Calculations on C1 Co1 Si1 [F-43m] with TPSS yield a calculated band gap of 0.00 eV.
With HSE06@PBE, we obtain for ordered Ga1.5Al0.5O3 [Cm] (-1% uniaxial strain along [010]) a calculated band gap of 4.52 eV. Measurements on Ga1.5Al0.5O3 (alloy, monoclinic beta, C2/m) find a band gap of 5.15 eV (film, XPS energy loss onset).
With PBEsol, we obtain for Pb1 Sn1 Zn2 [Pm] (+2% biaxial strain in the (001) plane) a calculated band gap of 0.00 eV.
With GW (G0W0@PBE), we obtain for MgZnO2 [R3m] a calculated band gap of 3.27 eV. Experimentally, Mg0.5Zn0.5O (alloy) has a band gap of 4.5 eV (film).
Calculations on iron digermanide (FeGe2) [Fmmm] (+1% biaxial strain in the (001) plane) with PBE yield a calculated band gap of 0.00 eV. Experiment gives unstrained FeGe2 (I4/mcm) a band gap of 0 eV (metallic, no gap).
Calculations on Ba2 O6 Ru1 Sn1 [P4/mmm] (+1% biaxial strain in the (001) plane) with PBE yield a calculated band gap of 0.00 eV.
With r²SCAN+rVV10, we obtain for Al1 B1 N2 [Cmm2] a calculated band gap of 2.84 eV.
With GLLB-SC, we obtain for potassium hexabromoselenate (K2SeBr6) [Fm-3m] a calculated band gap of 2.97 eV.